Simulation summary

formula  space group  system  functional  remark  result  observed
Au₇Cu₂  P3̄1m  -  DFT (PBEsol)  -  density of states within about 0.4 eV of the Fermi level 0.273 states/eV per atom; highest zone-centre vibration of the computed cell 175.9 cm⁻¹  -
HfSSe  P3m1  under 1.5 GPa pressure  r²SCANh  -  calculated smallest direct gap 1.907 eV  -
ZnCdS₂  P6₃mc  -  WC  -  formation energy -0.70 eV per atom  -
SnCeMg  I4/mmm  (100) in-plane biaxial strain of +3%  DFT (PBEsol)  -  density of states within about 0.2 eV of the Fermi level 2.974 states/eV per atom; spin polarisation near the Fermi level 78.75 %; largest spin moment on one atom 0.816 μB; energy relative to the unstrained cell 14.07 meV/atom; mean in-plane stress, positive in tension 2.707 GPa  unstrained SnCeMg (Pnma): ordered moment 1.45 μB (for Ce, 2 K, neutron powder diffraction)
Cd₇MgS₈  P3m1  -  DSH  -  calculated band gap 3.02 eV  -
WPtCu  I4mm  -  vdW-DF3-opt1  -  volume 14.0 Å³ per atom  -
AlCr  Cmcm  -  PET-OMat-S (machine-learned potential)  -  formation energy 0.08 eV per atom  -
PdPtTi₆  Pm3̄  -  DFT (PBEsol)  without LO-TO splitting  highest zone-center phonon frequency 300 cm⁻¹  -
LiKTe  P4/nmm  -  DFT (LDA)  -  formation energy -1.11 eV per atom  -
MoWS₄  P6̄m2  under uniaxial strain of -3% in the [112̄0] direction  r²SCAN+rVV10  -  calculated band gap 1.09 eV  unstrained MoWS4 (alloy, P63/mmc): band gap 1.4 eV (photoluminescence at ambient conditions)
CdFr₂H₄  I4/mmm  -  DFT (r2SCAN)  without LO-TO splitting  highest zone-center phonon frequency 1093 cm⁻¹  -
SnGdN  P4/nmm  under 1 GPa pressure  DFT (PBEsol)  -  net magnetic moment 2.20 μB per atom  -